## CoTaB2 in Pnma
r2SCAN results
formation enthalpy: -0.6 eV atom⁻¹

## WNa2O4 in C2/c
r2SCAN results
formation enthalpy: -2.3 eV atom⁻¹
experiment: WNa2O4 (Fd-3m): formation enthalpy = -369 kcal/mol (298 K)

## HfScAgSe2S2 in P4_122
HSE06 results
formation enthalpy: -1.5 eV atom⁻¹

## BeB12H12 in P42/m
r2SCAN results
formation enthalpy: -0.2 eV atom⁻¹

## Os2W12Nb2Ta2Hf in C2/m
r2SCAN results
formation enthalpy: -0.2 eV atom⁻¹

## DyLiO2 in R-3m
r²SCAN+rVV10 results
formation enthalpy: -3.1 eV atom⁻¹

## SnSe in Pnma
HSE06+D3 results
formation enthalpy: -0.5 eV atom⁻¹
experiment: formation enthalpy = -0.46 eV/atom (298.15 K)

## Hg2CdZnTe4 in I-4
r²SCAN+rVV10 results
formation enthalpy: -0.3 eV atom⁻¹

## BeLu2O4 in Pnma
r2SCAN results
formation enthalpy: -3.6 eV atom⁻¹

## Al2Mn3B in P4_132
r2SCAN results
formation enthalpy: -0.2 eV atom⁻¹

## Zr2Sc2LuCsN6 in P-3m1
PBEsol results
formation enthalpy: -1.7 eV atom⁻¹

## Ta2Ba4S9 in P2/c
r2SCAN results
formation enthalpy: -1.9 eV atom⁻¹

## Zr2SnO5 in C2/c
HSE06 results
formation enthalpy: -3.0 eV atom⁻¹

## Zr19N20 in P-3m1
r2SCAN results
formation enthalpy: -1.9 eV atom⁻¹

## IrCu6O8 in C2/m
r2SCAN results
formation enthalpy: -0.7 eV atom⁻¹

## Hf2Ru4SnSi in P4/mmm
r2SCAN results
formation enthalpy: -0.7 eV atom⁻¹

## Dy3CdO2B2H8Br4F in P3
r²SCAN+rVV10 results
formation enthalpy: -1.5 eV atom⁻¹

## Y3GeTe2 in Immm
r²SCAN+rVV10 results
formation enthalpy: -1.5 eV atom⁻¹

## InZr2AsTe2 in P-3m1
r²SCAN+rVV10 results
formation enthalpy: -1.0 eV atom⁻¹

## InPd in P2_13
r2SCAN results
formation enthalpy: -0.6 eV atom⁻¹
experiment: InPd (Pm-3m): formation enthalpy = -122.8 kJ/mol (powder, 320 K, liquid-tin solution calorimetry)

## SnGe2Si2 in C2
r²SCAN+rVV10 results
formation enthalpy: 0.0 eV atom⁻¹

## CsCu15Sn16 in P-3m1
r²SCAN+rVV10 results
formation enthalpy: 0.0 eV atom⁻¹

## BaSiP2 in C2/c
r²SCANh results
formation enthalpy: -0.8 eV atom⁻¹

## Ta3Au2B4 in Immm
r2SCAN results
formation enthalpy: -0.5 eV atom⁻¹

## Cr2Mo3O12 in R-3
r²SCAN+U results
formation enthalpy: -2.1 eV atom⁻¹

## AgPSF2 in P2_1/c
r2SCAN results
formation enthalpy: -1.4 eV atom⁻¹

## CoO2 in P-31m
r²SCAN+U+rVV10 results
formation enthalpy: -0.5 eV atom⁻¹

## GaCo4Ge5 in P-3m1
r2SCAN results
formation enthalpy: 0.0 eV atom⁻¹

## GaFeCdCaO5 in P2_12_12_1
r²SCAN+U results
formation enthalpy: -2.1 eV atom⁻¹

## Pt3Ni2Mn in Pmmm
r2SCAN results
formation enthalpy: -0.3 eV atom⁻¹

## La5CaSi12ON21 in P1
HSE06 results
formation enthalpy: -1.5 eV atom⁻¹

## GaNi2Si3 in Pn-3m
r2SCAN results
formation enthalpy: -0.4 eV atom⁻¹